L10 NbIr, -1% [100] uniaxial strain by DFT (LDA) (remark: without LO-TO splitting) → highest zone-center phonon frequency 213 cm⁻¹
Fe1 Ga1 La2 O6 [R-3] by SevenNet-l3i5 (machine-learned potential) (remark: not the ground state; without LO-TO splitting) → highest zone-center phonon frequency 633 cm⁻¹
Ca6 Hf1 O8 [Fm-3m] by r2SCAN+D3(BJ) (remark: without LO-TO splitting) → highest zone-center phonon frequency 621 cm⁻¹
cinnabar (mercury sulfide) [P3_221], strained +0.75% in shear between [0001] and [1-100] by rVV10 (remark: without LO-TO splitting) → highest zone-center phonon frequency 310 cm⁻¹ [lab value: unstrained HgS (P3121): highest zone-centre phonon 342 cm⁻¹ (Raman and infrared spectroscopy)]